{"formula": "ZrTiCa₂O₆", "sg": "P4/mmm", "xc": "PBE", "Voigt–Reuss–Hill shear modulus [GPa]": 91.36, "aggregate Young's modulus Y (VRH) [GPa]": 231.3, "elastic tensor component C11 [GPa]": 283.2, "elastic tensor component C12 [GPa]": 130.9, "elastic tensor component C13 [GPa]": 83.17}
{"formula": "ZB gallium arsenide", "xc": "HSE06@PBE", "calculated smallest direct gap [eV]": 1.222, "measured": "band gap = 1.42 eV (zincblende, 297 K, earlier measurement quoted from literature)"}
{"formula": "Fe₂Tl₂O₃", "sg": "P2₁/c", "xc": "r2SCAN", "magnetic moment [Bohr magnetons per atom]": 0.0}
{"formula": "4H-SiC", "sg": "P63mc", "case": "started as P63mc (form 2)", "xc": "PET-MAD-S 1.6+D3(BJ) (machine-learned potential)", "relative total energy (R3m phase taken as zero) [meV per atom]": 2.38}
{"formula": "vanadium monosulfide", "sg": "Cmcm", "case": "keeping the VSe lattice", "xc": "PBE", "highest spin magnetic moment among all atomic sites [Bohr magnetons]": 2.230}
{"formula": "ZnMnSSe", "sg": "Cm", "xc": "MACE-MPA-0 (machine-learned potential)", "heat of formation [eV atom⁻¹]": -0.6}
{"formula": "Ni₄EuBaP₄", "sg": "C2/m", "case": "(100) biaxial strain, ε = +2.4%", "xc": "PBEsol", "a-axis lattice constant [angstrom]": 11.27, "lattice parameter b [angstrom]": 3.955, "c [angstrom]": 7.932, "density [g/cm^3]": 6.498, "mean nearest-neighbor separation [angstrom]": 2.413, "smallest first-neighbour distance of phosphorus [angstrom]": 2.202}
{"formula": "GeSi3O8", "sg": "P312", "xc": "PBE", "V/N [Å^3/atom]": 17}
{"formula": "gamma′-Fe4C", "sg": "Pm-3m", "case": "+0.8% uniaxial strain along [110]", "xc": "PBE", "calculated band-gap energy [eV]": 0.0}
{"formula": "Al₂GaBN₄", "sg": "Fmm2", "xc": "PBEsol", "remark": "doubtful: it includes the strain energy of another functional's geometry", "ΔE relative to the Pm configuration [meV per atom]": 0.729}
{"formula": "SnGeSSe", "sg": "Pmc21", "case": "-2% biaxial strain in the (001) plane", "xc": "rev-vdW-DF2", "calculated band-gap energy [eV]": 0.3}
{"formula": "Mo₂W₂Se₃Te₅", "sg": "P3m1", "case": "uniaxial strain ε = +2% along [0001]", "xc": "GLLB-SC", "hole effective mass (harmonic mean over directions) [mₑ]": 0.719}
{"formula": "GaBi₂ScO₆", "sg": "R3", "case": "under uniaxial strain of -1.5% in the [0001] direction, other dimensions fixed", "xc": "PBEsol", "strain energy [meV per atom]": 1.695, "uniaxial stress σ (positive in tension) [GPa]": -2.407}
{"formula": "B₃N₂P", "sg": "Imm2", "case": "+3% shear, axes [001] and [100]", "xc": "PBE", "strain energy [meV per atom]": 5.829, "stress in shear [GPa]": 7.990}
{"formula": "Fe₃Y", "sg": "R-3m", "case": "(0001) biaxial strain, ε = +1.6%", "xc": "MACE-MPA-0 (machine-learned potential)", "V/N [Å^3/atom]": 16}
{"formula": "AlWTi", "sg": "P-6m2", "case": "under an applied pressure of 2.5 GPa", "xc": "RPBE", "V/N [Å^3/atom]": 16}
{"formula": "HfZrN2", "sg": "P4/mmm", "case": "-2% biaxial strain in the (001) plane", "xc": "PBEsol", "remark": "without LO-TO splitting", "ω_max(Γ) [cm^-1]": 576}
{"formula": "Cd₂SSe", "sg": "P-4m2", "case": "(001) biaxial strain, ε = -3%", "xc": "Stillinger-Weber (force field)", "strain energy [meV per atom]": 16.42, "half-trace of the in-plane stress tensor (compression negative) [GPa]": -3.448}
{"formula": "InScN2", "sg": "P3m1", "xc": "r²SCAN+rVV10", "calculated smallest direct gap [eV]": 2.155}
{"formula": "MoTaTe₄", "sg": "P-6m2", "case": "(0001) biaxial strain, ε = +2.4%", "xc": "PBE", "D(E) averaged from about 0.2 eV below to about 0.2 eV above EF [states/eV per atom]": 0.518}
{"formula": "RuCo₂Si", "sg": "Fm-3m", "xc": "PBE", "wavenumber of the lowest-lying optical phonon at the Brillouin zone centre (negative if imaginary) [cm^-1]": 182.2}
{"formula": "alpha-manganese telluride", "case": "uniaxial strain ε = +1% along [1-100]", "xc": "PBEsol", "magnetic moment [Bohr magnetons per atom]": 0.0}
{"formula": "TiLaO₂S", "sg": "P4/mmm", "case": "under an applied pressure of 4 GPa", "xc": "PET-OMat-S (machine-learned potential)", "V/N [Å^3/atom]": 15}
{"formula": "CdSnSe₂", "sg": "P3m1", "case": "keeping the PbCdSe₂ lattice", "xc": "HSE06", "calculated smallest direct gap [eV]": 1.964}